Computed values

According to SevenNet-0 (machine-learned potential), VMo$_7$ [P4/mmm] has a lowest optical phonon frequency at Γ (imaginary shown as negative) of -59.38 cm-1.
According to DFT-PBEsol, CuLaO$_2$ [R-3m] has an electron band mass of 0.39 m0.
According to DFT-PBEsol, CsAgAlF$_6$ [C2] has a lowest optical phonon frequency at Γ (imaginary shown as negative) of 25.87 cm-1.
At the DFT-r2SCAN level, NaLiO$_2$ [P-6m2] shows a cell volume per atom of 10.9 Å³/atom.
At the DFT-r2SCAN level, Sc5Cr [Cmmm] (remark: not the ground state; without LO-TO splitting) shows a highest-frequency Γ mode without LO–TO splitting of 245 cm-1.
According to HSEsol, GeSi$_2$ [P3m1] (+2.4% uniaxial strain along [0001], other dimensions held) has a calculated band gap E$_g$ of 0.99 eV.
At the HSE06+D3(BJ) level, InTe [R3m] (-4.5% biaxial strain in the (0001) plane) shows a calculated minimum direct band gap of 1.918 eV, a strain energy E$_s$ of 32.76 meV per atom and a half-trace of the in-plane stress tensor (compression negative) of -3.755 GPa. In the lab, unstrained InTe (I4/mcm) shows a band gap of 0.22 eV (polycrystal, optical absorption).
At the DFT-HSE06 level, InAl$_2$GaP$_4$ [Pmm2] shows a cell volume per atom of 21.6 Å³/atom.
According to DFT-PBEsol, YHfAl6 [P-6m2] has an electronic DOS in a window of about ±0.2 eV centered on the Fermi energy of 0.332 states/eV per atom, a G$_H$ of 49.33 GPa, an isotropic Young's modulus in the Voigt–Reuss–Hill (VRH) scheme of 125.8 GPa, a C$_{11}$ of 133.3 GPa, a C$_{12}$ of 73.54 GPa and a C$_{13}$ of 65.11 GPa.
At the PET-MAD-S 1.6 (machine-learned potential) level, Ba$_2$MgSb$_2$ [Cmc2$_1$] shows a cell volume per atom of 38.6 Å³/atom.
According to PBEsol+D3(BJ), CuInSiTe$_4$ [I-4] has a cell volume per atom of 28.5 Å³/atom.
At the DFT-HSE06 level, FeCoNi$_4$ [Pmm2] shows a magnetization M of 1.40 Bohr magnetons per atom.
At the r²SCAN0 level, BiAlS$_3$ [P2$_1$/m] shows a calculated band gap E$_g$ of 2.95 eV.
According to BEEF-vdW, Sr3InO [Pm-3m] (-2% biaxial strain in the (001) plane) has a cell volume per atom of 28.7 Å³/atom.
According to HSE12, MoIr$_3$ [P6$_3$/mmc] (remark: doubtful) has an electronic DOS in a window of about ±0.2 eV centered on the Fermi energy of 0.396 states/eV per atom.
According to DFT-HSE06, TiCo$_5$S$_6$ [P-31m] has a cell volume per atom of 12.7 Å³/atom.
At the PET-OMat-S (machine-learned potential) level, Lu$_2$SiSe [P4/mmm] shows a B$_0$ of 76 GPa.
At the DFT (LDA) level, SrPbCu$_2$P$_2$ [P-3m1] (on the lattice of SrPbCu2As2) shows a calculated band gap E$_g$ of 0.00 eV.
According to DFT-r2SCAN, KInC$_2$O$_6$ [R-3] (+1.6% biaxial strain in the (0001) plane) has a lowest optical phonon frequency at Γ (imaginary shown as negative) of 110.8 cm-1, a mean high-frequency relative permittivity of 2.622, a directionally averaged long-wavelength refractive index of 1.619 and an extraordinary minus ordinary refractive index of -0.231.
According to DFT-PBEsol, Cs$_2$OsO$_2$Cl$_4$ [C2/m] (remark: doubtful) has an electron band mass of 5.62 m0.
According to PBEsol+DMFT, CrNi5 [P4/mmm] has a largest long-lived d-shell local moment in the paramagnetic state of 0.455 Bohr magnetons, a largest instantaneous d-shell magnetic moment of 2.118 Bohr magnetons and a quasiparticle mass renormalisation of 1.959.
According to PET-MAD-S 1.6 (machine-learned potential), SrZnSi [I4$_1$md] has a C$_{44}$ of 39.04 GPa, a Hill-averaged Poisson ratio of 0.213, a longitudinal wave speed c$_L$ in a polycrystal of 4.953 km/s, a v$_t$ (polycrystal) of 2.991 km/s and a Debye temperature Θ$_D$ from the average sound velocity of 343.7 K.
At the DFT-r2SCAN level, Cu$_2$SiS$_3$ [Imm2] (-2.25% biaxial strain in the (010) plane) shows a strain energy E$_s$ of 9.350 meV per atom and a half-trace of the in-plane stress tensor (compression negative) of -3.901 GPa.
According to rev-vdW-DF2, RbPS$_2$ [Cc] (remark: doubtful) has an electron band mass of 1.69 m0.